{"formula": "Zn3In intermetallic", "sg": "No. 63", "xc": "HSE12", "computed VBM–CBM gap [eV]": 0.0}
{"formula": "magnesium gallium arsenide MgGaAs", "sg": "No. 5", "case": "(100) surface, 7.4 Å film", "xc": "HSE", "computed VBM–CBM gap [eV]": 0.6}
{"formula": "Al2BAs3", "sg": "No. 119", "case": "(100) surface, 7.5 Å film", "xc": "N12-SX", "computed VBM–CBM gap [eV]": 0.8}
{"formula": "VW2Si6", "sg": "I4/mmm", "case": "(110) surface, 6.7 Å film", "xc": "HSE", "computed VBM–CBM gap [eV]": 0.0}
{"formula": "NaLiRu2O6", "sg": "C2", "xc": "PBEsol+DMFT", "computed VBM–CBM gap [eV]": 0.0}
{"formula": "VWRu", "case": "(100) film, about 8 Å thick, with Ni for the outermost Ru", "xc": "LDA", "computed VBM–CBM gap [eV]": 0.0}
{"formula": "RbAgH2Br4", "sg": "I222", "case": "(010) surface, 4.0 Å film", "xc": "GGA-PBEsol", "computed VBM–CBM gap [eV]": 3.4}
{"formula": "Ag3Cu intermetallic", "sg": "No. 187", "case": "(11-20) surface, 8.4 Å film", "xc": "MS-B86bl", "computed VBM–CBM gap [eV]": 0.0}
{"formula": "scandium chromium fluoride Sc2CrF8", "sg": "No. 12", "case": "(110) surface, 5.1 Å film", "xc": "HISS", "computed VBM–CBM gap [eV]": 6.0}
{"formula": "nickel silicide Ni5Si2", "sg": "No. 66", "case": "(010) surface, 11.0 Å film", "xc": "HSE03", "computed VBM–CBM gap [eV]": 0.0}
{"formula": "tungsten nickel silicide WNiSi", "sg": "No. 62", "case": "(001) surface, 10.4 Å film", "xc": "HSE", "computed VBM–CBM gap [eV]": 0.0}
{"formula": "ordered Ga0.4Al0.6As", "sg": "No. 8", "case": "(010) surface, 8.0 Å film", "xc": "HSE03", "computed VBM–CBM gap [eV]": 1.6}
{"formula": "HfCu2 intermetallic", "sg": "No. 191", "case": "(11-20) surface, 6.3 Å film", "xc": "HSE", "computed VBM–CBM gap [eV]": 0.0}
{"formula": "ordered ZnSe0.25Te0.75", "sg": "No. 8", "xc": "GGA-PBEsol", "computed VBM–CBM gap [eV]": 0.8}
{"formula": "WSSe", "sg": "Pnma", "case": "sheet, 3 layers", "xc": "HISS", "computed VBM–CBM gap [eV]": 1.9, "measured": "WSSe (P3m1): optical gap = 1.84 eV (film, 1 layer, photoluminescence band centre)"}
{"formula": "Ga3PAsSb", "sg": "No. 36", "xc": "GGA-PBEsol", "computed VBM–CBM gap [eV]": 0.3}
{"formula": "bismuth manganese selenide BiMnSe3", "sg": "No. 11", "case": "(010) surface, 3.6 Å film", "xc": "HSE", "remark": "doubtful", "computed VBM–CBM gap [eV]": 0.5}
{"formula": "Cs4H3Br", "sg": "No. 47", "xc": "HSE", "computed VBM–CBM gap [eV]": 3.5}
{"formula": "BaAlSnH", "case": "(11-20) film, about 11 Å thick (on the ordered crystal's own axes), with F for the outermost H", "xc": "HISS", "computed VBM–CBM gap [eV]": 0.9}
{"formula": "Fe5CoAl6 intermetallic", "sg": "No. 65", "xc": "GGA-PBEsol", "computed VBM–CBM gap [eV]": 0.0}
{"formula": "Pb2Sn2SSe3", "sg": "P4mm", "case": "(110) surface, 9.0 Å film", "xc": "LDA", "computed VBM–CBM gap [eV]": 0.5}
{"formula": "Pd", "sg": "No. 166", "case": "(0001) surface, 6.8 Å film", "xc": "HSEsol", "computed VBM–CBM gap [eV]": 0.0, "measured": "bulk Pd (Fm-3m): band gap = 0 eV (a metal, no gap)"}
{"formula": "Rh2Pd3 intermetallic", "sg": "No. 166", "case": "(10-11) surface, 9.4 Å film", "xc": "HSE03", "computed VBM–CBM gap [eV]": 0.0}
{"formula": "ScGe2TaO8", "sg": "No. 119", "xc": "GGA-PBEsol", "computed VBM–CBM gap [eV]": 3.8}
{"formula": "IrAu2Zn5 intermetallic", "sg": "No. 139", "case": "(100) surface, 6.0 Å film", "xc": "HSE", "computed VBM–CBM gap [eV]": 0.0}
{"formula": "BaSiSe3", "sg": "No. 12", "case": "(001) surface, 5.3 Å film", "xc": "rev-vdW-DF2", "computed VBM–CBM gap [eV]": 2.6}
{"formula": "VAu3 intermetallic", "sg": "No. 129", "case": "(101) surface, 9.1 Å film", "xc": "HSE", "computed VBM–CBM gap [eV]": 0.0}
{"formula": "lead tin selenide PbSnSe2", "sg": "No. 129", "case": "(100) surface, 8.7 Å film", "xc": "HISS", "computed VBM–CBM gap [eV]": 1.3}
{"formula": "Li2CdGe", "sg": "Fm-3m", "case": "(110) surface, 6.7 Å film", "xc": "LDA", "computed VBM–CBM gap [eV]": 0.0}
{"formula": "Sc4Rh3Cu intermetallic", "sg": "No. 123", "case": "(110) surface, 11.2 Å film", "xc": "HSE", "computed VBM–CBM gap [eV]": 0.0}
{"formula": "ordered Ta0.375Nb0.625", "sg": "No. 123", "case": "(110) surface, 9.3 Å film", "xc": "HSE", "computed VBM–CBM gap [eV]": 0.0}
{"formula": "SmSF", "sg": "No. 129", "xc": "HSE", "remark": "doubtful", "computed VBM–CBM gap [eV]": 1.0, "measured": "band gap = 2.53 eV (optical absorption edge)"}